We ran DFT (r2SCAN) on rhombohedral Sc2GeSe (No. 166) and found that its bulk modulus is 80 GPa.
When triclinic C9H14CuF3O3S (No. 2) is calculated with r2SCAN+rVV10, the bulk modulus is 13 GPa.
In the lab, WB4 (hexagonal hP10, P63/mmc) shows a bulk modulus of 262.5 GPa (single crystal, 295 K, single-crystal X-ray diffraction under pressure to 54 GPa). When hexagonal WB4 (No. 194) is calculated with DFT (r2SCAN), the bulk modulus is 305 GPa.
We ran DFT (r2SCAN) on tetragonal Ir3MoTi4 (No. 139) and found that its bulk modulus is 231 GPa.
We ran DFT (r2SCAN) on tetragonal Al4Rh5Mn (No. 123) and found that its bulk modulus is 205 GPa.
When monoclinic RuS3O9 (No. 9) is calculated with DFT (r2SCAN), the bulk modulus is 30 GPa.
We ran DFT (r2SCAN) on tetragonal Ga3PdCo2 (No. 123) and found that its bulk modulus is 174 GPa.
Measurements on NaBrO3 (P213) find a bulk modulus of 29.96 GPa (cubic, single crystal, 298 K, Hill average of single-crystal constants, adiabatic, ultrasonic pulse). We ran DFT (r2SCAN) on cubic NaBrO3 (No. 198) and found that its bulk modulus is 33 GPa.
We ran r2SCAN+rVV10 on triclinic C28H24N2S2 (No. 2) and found that its bulk modulus is 12 GPa.
When orthorhombic RhMo2B2 (No. 71) is calculated with DFT (r2SCAN), the bulk modulus is 310 GPa.
When Ba2Sc2O5 (Pnma) is calculated with DFT (r2SCAN), the bulk modulus is 108 GPa.
When monoclinic CdCa2TeO6 (No. 14) is calculated with DFT (r2SCAN), the bulk modulus is 134 GPa.